Calculated properties

Ag2CeK2S4 [C2/m, No. 12], -4.5% strain along the [001] axis, no transverse cell relaxation | HSE06 | calculated bandgap energy: 1.44 eV
BiSbSn2Te5 [P1, No. 1], ordered P1 structure with 67% unlike-atom pairs | r²SCAN | reflectivity R(λ = 589 nm): 61.41 % | RI at 589 nm: 3.775 | extinction coefficient at 589 nm: 4.040 | RI at 193 nm: 1.393 | extinction coefficient at 193 nm: 1.301
Ti5Si3 [P63/mcm] | mBEEF | average volume per atom: 15.2 Å3/atom; vs experimental value: volume = 15.57 Å³/atom (diffraction)
InMg2O6Sb [R3, No. 146], under uniaxial strain of -1% in the [0001] direction | PBEsol | median optical transition energy: 8.597 eV | E_strain: 0.797 meV atom⁻¹ | longitudinal stress in uniaxial tension (+) or compression (−): -2.026 GPa
N4Sc3Zr [Pm-3m, No. 221] | LAK | heat of formation: -2.08 eV per atom
O4Pb3 [P2_1/c, No. 14], lattice parameters set to Sn3O4 values | r²SCAN+rVV10 | arithmetic mean of the Voigt and Reuss shear moduli: 22.78 GPa | Young's modulus (Voigt–Reuss–Hill average): 61.34 GPa | ν (Hill average): 0.346
Ge2In2O7 [Fd-3m, No. 227], (111) in-plane biaxial strain of +0.75% | PBEsol | calculated smallest valence-to-conduction band gap at the same k-point: 1.319 eV; vs experimental value: unstrained Ge2In2O7 (C2/m): band gap = 4.43 eV
Ge4SSe2Te [P2/m], at 1.5 GPa | r²SCAN | calculated bandgap energy: 0.00 eV
AlGaInTe3 [Cm, No. 8] | HSE06+D3 | calculated smallest valence-to-conduction band gap at the same k-point: 1.894 eV
AuCu5Pt4 [P4/mmm, No. 123] | r²SCAN (remark: doubtful: it includes the strain energy of another functional's geometry) | heat of formation: -0.15 eV per atom
AsInNa [C2/m, No. 12], (001) in-plane biaxial strain of -1% | HSE06 (remark: doubtful) | calculated bandgap energy: 0.22 eV
Cu7Pt5 [Cm, No. 8] | r²SCAN | shortest Pt–neighbor distance in the first coordination shell: 2.559 Å | largest Pt–ligand distance in the first coordination shell: 2.796 Å